{"formula": "6H-SiC", "case": "initial structure: P63mc", "xc": "Tersoff (force field)", "energy relative to the Cm phase [meV per atom]": -469.1}
{"formula": "SnPt2S2Te3Se", "case": "2D form, +2.4% uniaxial strain along the shortest lattice vector, other dimensions fixed", "xc": "r²SCAN+rVV10", "remark": "doubtful", "EA [eV]": 4.21}
{"formula": "VNiP", "sg": "F-43m", "case": "+3.6% [001]/[110] shear strain", "xc": "GGA-PBE", "theoretical energy band gap [eV]": 0.00}
{"formula": "LiBiTi2O6", "sg": "R3", "xc": "GLLB-SC", "directionally averaged hole effective mass (harmonic mean) [mₑ]": 2.171}
{"formula": "LaLuO3", "sg": "C2/m", "case": "uniaxially strained by +1.5% along [010]", "xc": "GGA-PBE", "average electron effective mass [mₑ]": 1.34}
{"formula": "BaPbZr2O6", "sg": "Cmmm", "xc": "r²SCAN", "directionally averaged hole effective mass (harmonic mean) [mₑ]": 0.557}
{"formula": "Cd8S4Se3Te", "sg": "Pm", "case": "uniaxially strained by -1% along [001]", "xc": "Stillinger-Weber (force field)", "mean atomic volume [Å^3/atom]": 26.8}
{"formula": "Ge5SiC2", "sg": "R3m", "case": "under biaxial strain of -1% in the (0001) plane", "xc": "GGA-PBEsol", "mean atomic volume [Å^3/atom]": 16.4}
{"formula": "InB2N3", "sg": "Cmc21", "case": "under biaxial strain of -1.5% in the (100) plane", "xc": "GGA-PBEsol", "lowest q = 0 optical phonon frequency ν_opt (minus sign if imaginary) [cm-1]": 82.92}
{"formula": "WPBr", "sg": "P-6m2", "xc": "PBE+D3(BJ)", "electronic DOS in a window of about ±0.2 eV centered on the Fermi energy [states/eV per atom]": 0.829}
{"formula": "1T-PdTe2", "xc": "r²SCAN", "mean atomic volume [Å^3/atom]": 25.1, "measured": "volume 23.90 Å³/atom (113 K, diffraction)"}
{"formula": "BaSrMn2O6", "sg": "P-6m2", "case": "FM spin arrangement", "xc": "PBEsol+U", "theoretical energy band gap [eV]": 1.49}
{"formula": "Sn2Ge5Si", "sg": "Pm", "case": "+3% uniaxial strain along [100]", "xc": "GGA-PBEsol", "longest Ge–neighbour distance in the first coordination sphere [angstrom]": 2.650, "average lateral strain [%]": -0.662}
{"formula": "CdPbSSe", "sg": "Pmm2", "xc": "GGA-PBEsol", "formation enthalpy [eV per atom]": -0.41}
{"formula": "RhCo4Ni", "sg": "P3m1", "case": "2 GPa", "xc": "GGA-PBEsol", "lattice parameter a [angstrom]": 2.510, "c-axis lattice parameter [angstrom]": 12.09, "ρ [g/cm^3]": 10.01, "⟨dNN⟩ [angstrom]": 2.442, "minimum first-shell coordination distance d_min of Rh [angstrom]": 2.510, "longest Rh–neighbour distance in the first coordination sphere [angstrom]": 2.586}
{"formula": "VCr3Si4", "sg": "R3", "xc": "r²SCAN", "electronic DOS in a window of about ±0.2 eV centered on the Fermi energy [states/eV per atom]": 0.829}
{"formula": "Bi2Sb2Se3STe2", "sg": "Cm", "xc": "LDA (VWN)", "theoretical energy band gap [eV]": 0.40}
{"formula": "Ni2AlAs", "sg": "Pmn21", "xc": "GGA-PBE", "longest Al–neighbour distance in the first coordination sphere [angstrom]": 2.818}
{"formula": "Ga2AlAs2Bi", "sg": "I-4m2", "xc": "PET-MAD-S 1.6 (machine-learned potential)", "remark": "without LO-TO splitting", "highest phonon wavenumber at q = 0 (without LO–TO splitting) [cm-1]": 354}
{"formula": "CaRuO2Se", "sg": "P4/mmm", "xc": "PW91", "electronic DOS in a window of about ±0.2 eV centered on the Fermi energy [states/eV per atom]": 0.560}
{"formula": "3R-TaS2", "sg": "R3m", "xc": "r²SCAN+rVV10", "mean atomic volume [Å^3/atom]": 19.6, "measured": "TaS2 (Fmm2): volume 35.06 Å³/atom (diffraction)"}
{"formula": "Ga3AlPAs3", "sg": "Cm", "case": "under biaxial strain of +1.6% in the (010) plane", "xc": "r²SCAN", "average electron effective mass [mₑ]": 0.09}
{"formula": "MnCl2", "case": "2D form", "xc": "HSE", "ionization potential [eV]": 7.89}
{"formula": "SnZnSeTe", "sg": "Pm", "xc": "DFT-LDA", "mean atomic volume [Å^3/atom]": 27.5}
{"formula": "BaCuO2", "sg": "Pmma", "xc": "r²SCAN", "magnetization M [μB per atom]": 0.25}
{"formula": "hexagonal La2O3", "sg": "P-3m1", "case": "+1% biaxial strain in the (0001) plane", "xc": "PW91", "mean atomic volume [Å^3/atom]": 16.8, "measured": "unstrained La2O3 (Ia-3): volume 18.62 Å³/atom (diffraction)"}
{"formula": "ReB4", "sg": "Immm", "xc": "MACE-MPA-0 (machine-learned potential)", "formation enthalpy [eV per atom]": -0.08}
{"formula": "CaPbZr2O6", "sg": "P4/mmm", "xc": "DFT-LDA", "remark": "doubtful", "directionally averaged hole effective mass (harmonic mean) [mₑ]": 1.792}
{"formula": "LaRu3Si2", "sg": "P6/mmm", "case": "12 GPa", "xc": "GGA-PBE", "mean atomic volume [Å^3/atom]": 15.9, "measured": "LaRu3Si2 (P63/m) at ambient pressure: volume 16.55 Å³/atom (diffraction)"}
{"formula": "ZrTiS2Se2", "sg": "P-3m1", "xc": "vdW-DF", "mean atomic volume [Å^3/atom]": 24.9}
{"formula": "ZrBr2", "sg": "Fm-3m", "xc": "r²SCAN", "mean atomic volume [Å^3/atom]": 25.4}
{"formula": "CaCuOS", "sg": "Pmmm", "xc": "GGA-PBE", "average band velocity magnitude at EF [10⁵ m/s]": 5.840}